- orthorhombic Cr2SiO4 (space group Fddd): PBE0 calculated least direct gap 4.74 eV
- D024 TiPd3 (space group P6_3/mmc): LAK formation energy -0.51 eV per atom [measured: formation enthalpy = -260 kJ/mol (powder, direct synthesis calorimetry)]
- monoclinic Ba6SbB3S12 (space group P2_1/c): optB88-vdW calculated band gap 2.55 eV
- pyrite-type NiS2 (space group Pa-3): PET-OMat (a learned potential that was trained on PBE), at its own relaxed structure and not DFT's volume 14.8 Å³ per atom [measured: volume = 15.32 Å³/atom (295 K, diffraction)]
- β-pyrochlore CsOs2O6: AM05 spin moment of Os 0.00 μB
- orthorhombic Cs2ZnGe3Se8 (space group P2_12_12_1): r²SCAN-L calculated least direct gap 1.58 eV [measured: band gap = 2.31 eV (orthorhombic)]
- orthorhombic ZrPt (space group Cmcm): revPBE lattice constant a 3.463 Å, lattice constant b 10.463 Å, lattice constant c 4.330 Å
- RbAuCl4 (space group C2/c): r²SCAN+rVV10 formation energy -1.18 eV per atom [measured: formation enthalpy = -614 kJ/mol, or -1.06 eV/atom (isoperibol solution calorimetry)]
- cubic Gd2O3: rVV10 volume 16.1 Å³ per atom [measured: volume = 15.70 Å³/atom (diffraction)]
- tetragonal LuAg2 (space group I4/mmm): SCAN lattice constant a 3.611 Å, lattice constant c 9.036 Å [measured: a = 3.628, c = 9.113 Å (MoSi2 type)]
- wolframite-type MgWO4 (space group P2/c): PBE0 bulk modulus 146 GPa [measured: bulk modulus = 160 GPa (wolframite, powder, high-pressure x-ray diffraction)]
- AuCd-type MoPt: DFT (r2SCAN) formation energy -0.35 eV per atom
- Na2Te (space group Fm-3m): r²SCAN+rVV10 formation energy -1.10 eV per atom [measured: formation enthalpy = -343.2 kJ/mol, or -1.186 eV/atom]
- stibnite Sb2S3: revPBE (remark: it relaxed far from the starting structure; without LO-TO splitting) highest zone-center phonon frequency 343 cm⁻¹
- monoclinic InSb2Se4Br (space group C2/m): r²SCAN+rVV10 formation energy -0.51 eV per atom
- RbOs2O6 (space group Fd-3m): r²SCANh formation energy -1.27 eV per atom